Calculated properties

crystal  space group  functional  result  experimental value
rock-salt HfC  Fm-3m  DFT (PBE)  crystallographic density Dx 12.52 g/cm^3; average nearest-neighbor distance 2.329 Å; lattice constant a 4.658 Å; mean bond length between the C site and its 6 nearest neighbours 2.329 Å  density 12.5 g/cm³, a = 4.638 Å
HfTaTi2O8 (hafnium tantalum titanium oxide)  P-4m2  DFT (PBE)  cell volume per atom 11 Å^3/atom  -